DFT results

* CaSb2Br2 (space group R-3m, no. 166): evGW0 from r²SCAN least direct gap by evGW0 2.53 eV
* SrRh2O4 (space group Pnma): evGW0 from r²SCAN least direct gap by evGW0 2.21 eV
* SrCaHf2O6 (space group Pmc21): evGW0 from r²SCAN least direct gap by evGW0 7.06 eV
* Li2Mg2O3 (space group R-3m, no. 166): evGW0 from r²SCAN least direct gap by evGW0 8.57 eV
* Zn3IO6 (space group R3, no. 146): evGW0 from r²SCAN least direct gap by evGW0 3.75 eV
* (C16H17ONSe)(C16H17O2N) (space group P1, no. 1): evGW0 from r²SCAN least direct gap by evGW0 5.02 eV
* K2PtC2 (space group P-3m1, no. 164): evGW0 from r²SCAN least direct gap by evGW0 2.18 eV
* Ca4HfP2Se3 (space group R-3m, no. 166): evGW0 from r²SCAN least direct gap by evGW0 1.90 eV
* ZrTe2O8 (space group P2): evGW0 from r²SCAN least direct gap by evGW0 5.30 eV
* Y2S3 (space group R-3m, no. 166): evGW0 from r²SCAN least direct gap by evGW0 4.42 eV [measured: Y2S3 (monoclinic, P21/m): band gap = 2.58 eV]
* ordered Ge0.625Si0.375 (space group P-43m, no. 215): evGW0 from r²SCAN least direct gap by evGW0 1.25 eV
* ScSbO4 (space group Pnc2, no. 30): evGW0 from r²SCAN least direct gap by evGW0 5.21 eV
* Al4SiC4 (space group P63mc): evGW0 from r²SCAN least direct gap by evGW0 3.01 eV [measured: smallest direct gap = 3.2 eV (hexagonal wurtzite-type Al4SiC4, phase modulated spectroscopic ellipsometry)]
* TlInS2 (space group I-42d): evGW0 from r²SCAN least direct gap by evGW0 3.63 eV [measured: TlInS2 (layered, C2/c): smallest direct gap = 2.58 eV (10 K, absorption and reflection spectroscopy)]
* rhombohedral LaAlO3 (space group R-3c): evGW0 from r²SCAN least direct gap by evGW0 6.54 eV [measured: band gap = 5.6 eV (perovskite)]
* ordered Na0.5Li1.5O (space group P4/nmm, no. 129): evGW0 from r²SCAN least direct gap by evGW0 7.79 eV